Computed values

P4S5 in P21/m, +3.6% shear strain between [100] and [010] by r2SCAN+D3(BJ) (remark: doubtful) → electron effective mass 0.85 electron masses
intermetallic La2Ag4ZnAl in R-3m, no. 166 by PET-OMAD-S (machine-learned potential) → lowest optical phonon at the zone centre (negative if imaginary) -25.69 cm⁻¹
CaNbO2S in P4/mmm by MACE-MPA-0 (machine-learned potential) → lowest optical phonon at the zone centre (negative if imaginary) -182.7 cm⁻¹
HgSiNP in P-6m2 by DFT-LDA (remark: doubtful: it includes the strain energy of another functional's geometry) → formation energy 1.01 eV per atom
ordered Hf0.75Ti0.25N in I4/mmm, no. 139, -1.2% biaxial strain in the (001) plane by PET-MAD-S 1.6 (machine-learned potential) → energy relative to the unstrained cell 6.214 meV/atom, mean in-plane stress, positive in tension -7.666 GPa
Cs2KInI6 in Fm-3m, +2.4% biaxial strain in the (001) plane, other dimensions held by DFT (PBEsol) → energy relative to the unstrained cell 4.550 meV/atom, mean in-plane stress, positive in tension 0.640 GPa
cubic perovskite monostrontium ruthenate by MACE-MPA-0 (machine-learned potential) → volume 12.6 Å³ per atom; vs experiment: SrRuO3 (Pnma): volume 12.08 Å³/atom (diffraction)
ZrSi2O6 in C222, no. 21, on the lattice of GeSi2O6 by DFT (PBEsol) → hole mass (harmonic mean over directions) 2.224 m_e
KSc3VP4 in P-43m, +2.4% biaxial strain in the (001) plane by PET-OMat-S (machine-learned potential) → volume 28.1 Å³ per atom
Al2Rh in P4/mmm by DFT (PBEsol) → formation energy -0.69 eV per atom
zirconium molybdenum carbide ZrMoC2 in R-3m, no. 166, on the lattice of ZrNbC2 by DFT (PBE) → density of states within about 0.2 eV of the Fermi level 0.343 states/eV per atom, mean Fermi velocity 4.676 10⁵ m/s
beta-copper(II) diphosphate by MACE-MPA-0 (machine-learned potential) → volume 11.8 Å³ per atom; vs experiment: volume 10.91 Å³/atom (diffraction)
Co3SeSi2S in R3m, no. 160 by PET-OMat-S (machine-learned potential) → volume 13.2 Å³ per atom
Si2C3 in I-4m2, no. 119, -1.2% uniaxial strain along [001] by hybrid DFT (HSE06) → theoretical smallest direct gap 2.500 eV
iridium platinum nickel silicide Ir2PtNiSi4 in Pm, no. 6, +3% uniaxial strain along [001] by SevenNet-0 (machine-learned potential) → volume 14.3 Å³ per atom
cesium palladium carbide Cs2PdC2 in P-3m1, no. 164 by DFT-LDA → volume 26.9 Å³ per atom; vs experiment: volume 29.02 Å³/atom (diffraction)